Experimentally, ZrO2 (P42/nmc) has an electronic permittivity of 4.9 (tetragonal, orientation average). Calculations on t-ZrO$_{2}$ with DFT (PBE) yield a lowest optical phonon at the zone centre (negative if imaginary) of 73.17 cm⁻¹ and a mean electronic relative permittivity of 5.486. With DFT (PBE), we obtain for the silver copper chloride Ag$_{3}$CuCl$_{4}$ [R-3m] a lowest optical phonon at the zone centre (negative if imaginary) of -65.44 cm⁻¹. As measured, Rb2PtCl6 (Fm-3m) has a refractive index of 1.817 (powder, at 589 nm, grain immersion in white light). Calculations on vacancy-ordered double perovskite Rb2PtCl6 [Fm-3m, #225] with DFT (PBEsol) yield a lowest optical phonon at the zone centre (negative if imaginary) of 48.47 cm⁻¹, a mean electronic relative permittivity of 3.355, a long-wavelength refractive index (mean over directions) of 1.832 and a birefringence (extraordinary less ordinary index) of 0.000. With PET-OMat-S+D3(BJ) (machine-learned potential), we obtain for Sb$_{2}$Te$_{3}$ [R-3m] (+4.5% uniaxial strain along [11-20], other dimensions held) a lowest optical phonon at the zone centre (negative if imaginary) of 46.12 cm⁻¹.